Computed values

According to DFT-LDA, Mn₃Pt (#194) (under uniaxial strain of +1.5% in the [1-100] direction) has a calculated band gap of 0.00 eV. In the lab, unstrained Mn3Pt (cubic L1_2, Pm-3m) shows a band gap of 0 eV (metallic, no gap).
At the DFT (PBEsol) level, La₄AgGaO₈ (#12) (remark: doubtful) shows a hole conductivity effective mass (directional harmonic mean) of 0.927 m_0.
At the vdW-DF-cx level, Mn₂NiGaN (#123) (sheared by +3.6% between the [001] and [100] axes) shows a DOS near EF (about ±0.2 eV) of 0.569 states/eV per atom, a spin polarization near EF of -3.07 %, a highest spin moment of any atom of 1.603 μB, an elastic strain energy of 2.690 meV atom⁻¹ and a shear stress of 2.324 GPa.
At the r2SCAN meta-GGA level, CsCu2I3 (Cmcm) (+2.25% biaxial strain in the (010) plane) shows a hole conductivity effective mass (directional harmonic mean) of 1.640 m_0.